Simulation summary

| Formula | Space group | System | Theory | Remark | Result | experiment |
|---|---|---|---|---|---|---|
| rhombohedral B6MgY2 | R-3m, rhombohedral | - | PET-OMAD-S (machine-learned potential) | - | compression modulus 150 GPa | - |
| 2H-SnS2 | P-3m1 | +1.5% biaxial strain in the (0001) plane | PBE+D3(BJ) | - | unit-cell parameter a 3.723 Å; average nearest-neighbor distance ⟨dNN⟩ 2.598 Å; shortest Sn–X distance (X in the first shell) 2.598 Å; maximum first-shell bond length around tin 2.598 Å | unstrained SnS2 (CdI2 type, P-3m1): a = 3.639, c = 5.884 Å |
| rock-salt ClLi | - | -1.5% biaxial strain in the (110) plane | GGA-PBEsol | - | elastic strain energy 2.053 meV per atom; mean in-plane stress (negative in compression) -1.211 GPa | - |
| hexagonal AlCTiW | P-6m2, hexagonal | on the lattice of HfWAlC | GGA-PBEsol | - | computed bandgap 0.00 eV | - |
| tetragonal O3PbTi | - | -3% biaxial strain in the (001) plane | HSE06 | - | computed direct band gap 3.796 eV | - |
| wurtzite CdSe | P63mc | -3% biaxial strain in the (0001) plane | GGA-PBEsol | - | frequency of the lowest Γ-point optical mode (negative values denote imaginary frequencies) 29.75 1/cm; κl,avg (300 K) 5.388 W/(m·K); lattice thermal conductivity perpendicular to the c axis at 300 K 4.622 W/(m·K); c-axis lattice thermal conductivity at 300 K 6.919 W/(m·K); mean phonon thermal conductivity κph at 300 K, excluding phonon-isotope scattering 5.512 W/(m·K) | CdSe (hexagonal, P63mc): thermal conductivity 6.9 W/(m K) (single crystal, along c, undoped); unstrained CdSe (P63mc): thermal conductivity 4.53 W/(m K) (295 K); unstrained CdSe (hexagonal, point group 6mm, P63mc): thermal conductivity 6.2 W/(m K) (single crystal, in the basal plane, 293 K) |
| B2 AlCo | Pm-3m, cubic | - | MACE-MPA-0 (machine-learned potential) | - | compression modulus 190 GPa | bulk modulus 162 GPa (CsCl type) |
| MgZnO2 | R-3m | - | PBEsol on HSE06 bands + spin-orbit coupling | - | directionally averaged electron mobility at 300 K 231.3 cm2/V·s; electron mobility in the ab plane at 300 K 220.0 cm2/V·s; c-axis component of the electron mobility tensor at 300 K 253.9 cm2/V·s; average electron mobility μe parallel to the strain plane at 300 K 220.0 cm2/V·s; μn (300 K, normal to strain plane) 253.9 cm2/V·s | - |
| Ni3Pb | Pm-3m | - | GGA-PBEsol | - | Voigt–Reuss–Hill shear modulus 72.33 GPa; VRH-averaged elastic modulus E 189.8 GPa; second-order elastic constant C11 241.7 GPa; second-order elastic constant C12 132.1 GPa; second-order elastic constant C44 87.10 GPa; Hill-averaged Poisson ratio 0.312 | - |
| wurtzite ZnS | P63mc | +1.5% biaxial strain in the (0001) plane | GGA-PBEsol | - | unit-cell parameter a 3.838 Å; lattice parameter c 6.149 Å; ρ 4.126 g/cc; average nearest-neighbor distance ⟨dNN⟩ 2.328 Å; shortest Zn–X distance (X in the first shell) 2.328 Å; maximum first-shell bond length around zinc 2.338 Å | unstrained ZnS (wurtzite 2H, P63mc): density 4.09 g/cm³ (X-ray density); unstrained ZnS (wurtzite, P63mc): a = 3.82, c = 6.26 Å (300 K) |
| antifluorite Na2Se | - | -1.5% uniaxial strain along [001] | PET-OMAD-S (machine-learned potential) | - | κl,avg (300 K) 3.635 W/(m·K); lattice thermal conductivity perpendicular to the c axis at 300 K 3.652 W/(m·K); c-axis lattice thermal conductivity at 300 K 3.600 W/(m·K); mean phonon thermal conductivity κph at 300 K, excluding phonon-isotope scattering 3.668 W/(m·K) | - |
| rhombohedral ordered Al0.5Ga0.5N | R-3m, rhombohedral | - | PET-OMAD-S (machine-learned potential) | without LO-TO splitting | highest Γ-point phonon frequency 665 1/cm | - |
| WTiN | R3m | on the lattice of WMoN | GGA-PBE | - | D(E) averaged from about 0.2 eV below to about 0.2 eV above EF 0.763 states/eV per atom; ⟨vF⟩ 3.099 10⁵ m/s | - |
| rock-salt TaC | Fm-3m | - | GGA-PBEsol | doubtful | electrical resistivity at 300 K 15.0 μΩ cm | resistivity 30 μΩ cm (fcc, 293 K) |
| AlN | - | +2% biaxial strain in the (0001) plane | PET-MAD-S 1.6+D3(BJ) (machine-learned potential) | - | mean atomic volume 10.6 Å³/atom | unstrained AlN (P63mc): volume 10.43 Å³/atom (diffraction) |
| hexagonal N4Ta3V | P-6m2, hexagonal | - | GGA-PBEsol | - | Voigt–Reuss–Hill shear modulus 253.3 GPa; VRH-averaged elastic modulus E 613.6 GPa; second-order elastic constant C11 658.6 GPa; second-order elastic constant C12 203.9 GPa; second-order elastic constant C13 152.8 GPa; second-order elastic constant C33 865.6 GPa | - |
| rutile F2Mg | P42/mnm, tetragonal | at 6 GPa | GGA-PBEsol | without LO-TO splitting | highest Γ-point phonon frequency 549 1/cm | F2Mg (P42/mnm) at ambient pressure: highest zone-centre phonon 515 cm⁻¹ (polarized Raman scattering at room temperature) |
| hexagonal Na3Sb | - | - | GGA-PBEsol | - | formation enthalpy -0.42 eV per atom | formation enthalpy -200 kJ/mol (298 K, thermochemical tables) |
| cooperite (PtS) | - | at 16 GPa | TPSS | - | computed bandgap 0.62 eV | PtS (P42/mmc) at ambient pressure: band gap 0.64 eV (thermal gap) |
| LiBGeS4 | I-4 | - | r²SCAN+D3(BJ) | - | hole eff. mass (directional harmonic avg.) 0.662 m_0 | - |
| cubic AsB | F-43m, cubic | -1.2% biaxial strain in the (110) plane | AM05 | - | mean atomic volume 13.3 Å³/atom | unstrained AsB (F-43m): volume 13.63 Å³/atom (diffraction) |
| rock-salt PbTe | Fm-3m | - | GGA-PBEsol | without LO-TO splitting | highest Γ-point phonon frequency 45 1/cm | highest zone-centre phonon 31.69 cm⁻¹ (300 K, zone-centre TO phonon) |
| Hf | Fm-3m | - | GGA-PBE | - | D(E) averaged from about 0.2 eV below to about 0.2 eV above EF 1.494 states/eV per atom; ⟨vF⟩ 4.455 10⁵ m/s | - |
| rock-salt PbS | - | - | GGA-PBEsol | without LO-TO splitting | highest Γ-point phonon frequency 74 1/cm | highest zone-centre phonon 65.04 cm⁻¹ (300 K, zone-centre TO phonon) |
| cubic In2Zn | Fm-3m, cubic | - | r²SCAN | without LO-TO splitting | highest Γ-point phonon frequency 137 1/cm | - |
| tetragonal ordered AlP0.5Sb0.5 | P-4m2, tetragonal | at 4 GPa | GGA-PBEsol | - | electron effective mass m* 0.25 m_0 | - |
| tetragonal AsB2N | P-4m2, tetragonal | - | LDA | - | formation enthalpy -0.24 eV per atom | - |
| Li3P | Fm-3m | - | PBEsol on HSE06 bands + spin-orbit coupling | - | directionally averaged electron mobility at 300 K 94.13 cm2/V·s; hole mobility at 300 K averaged over x, y and z 51.34 cm2/V·s | - |
| cubic Ir3Si | Pm-3m, cubic | - | MACE-MPA-0 (machine-learned potential) | - | isotropic aggregate VP 5.332 km/s; vt (polycrystal) 2.651 km/s; Debye temperature from elastic constants 367.3 K | - |
| NaCl-type AsSn | - | - | MACE-MPA-0 (machine-learned potential) | - | mean atomic volume 23.9 Å³/atom | - |
| delta′-NbN | P63/mmc | +1% biaxial strain in the (0001) plane | r²SCAN | - | mean atomic volume 10.8 Å³/atom | unstrained NbN (P63/mmc): volume 10.55 Å³/atom (diffraction) |
| hexagonal B2V | P6/mmm, hexagonal | on the lattice of TaB2 | LAK | - | computed bandgap 0.00 eV | unstrained B2V (P6/mmm): band gap 0 eV (a metal, no gap) |